First-principles data

1. NiAs-type ScTe [P63/mmc]: r2SCAN+D4 V/N 25 Å³ per atom
2. Sc2Fe3Al [P63/mmc]: r²SCAN V/N 15 Å³ per atom
3. Fe4Pt [I4/m]: r²SCAN V/N 13 Å³ per atom
4. BiCuOSe [P4/nmm]: r²SCAN V/N 17 Å³ per atom
5. Si2Se [Cmcm]: r²SCAN V/N 24 Å³ per atom
6. WFe2 [I4/mmm]: r²SCAN V/N 13 Å³ per atom
7. NaScSi2O6 [C2/c]: r²SCAN V/N 11 Å³ per atom; vs experimental value: volume = 11.38 Å³/atom (diffraction)
8. La2Ni [Pnma]: r²SCAN V/N 27 Å³ per atom
9. KNbS2 [P63/mmc]: r2SCAN+rVV10 V/N 20 Å³ per atom; vs experimental value: volume = 19.65 Å³/atom (diffraction)
10. Ag2HgSiSeS3 [Pmn21]: r²SCAN V/N 23 Å³ per atom
11. AcIr [Cmcm]: r²SCAN V/N 26 Å³ per atom
12. SrNiH3 [Pm-3m]: r²SCAN V/N 10 Å³ per atom
13. ZnTiNb2O8 [P2]: r2SCAN+rVV10 V/N 11 Å³ per atom
14. chalcopyrite ZnSiAs2 [I-42d]: HSE06+D3 V/N 21 Å³ per atom
15. Hg2Cd2ZnSe5 [I-4m2]: r2SCAN+rVV10 V/N 27 Å³ per atom
16. AuGa2 [Fm-3m]: r²SCAN V/N 19 Å³ per atom; vs experimental value: volume = 18.57 Å³/atom (diffraction)
17. Ca3BiP [Pm-3m]: r2SCAN+rVV10 V/N 31 Å³ per atom
18. Ca3TeO6 [R-3]: r²SCAN V/N 14 Å³ per atom
19. Te17Se12 [P1]: r2SCAN+rVV10 V/N 35 Å³ per atom
20. RaSrNBr [R-3m]: r2SCAN+rVV10 V/N 28 Å³ per atom
21. angelellite (Fe4O3(AsO4)2): r2SCANh V/N 11 Å³ per atom; vs experimental value: volume = 11.08 Å³/atom (diffraction)
22. Sc2Ti3Si4 [Pnma]: r²SCAN V/N 16 Å³ per atom
23. Rb2AgVCl6 [P-3m1]: HSE V/N 30 Å³ per atom
24. Sr2Sn3O8 [P63mc]: r²SCAN V/N 16 Å³ per atom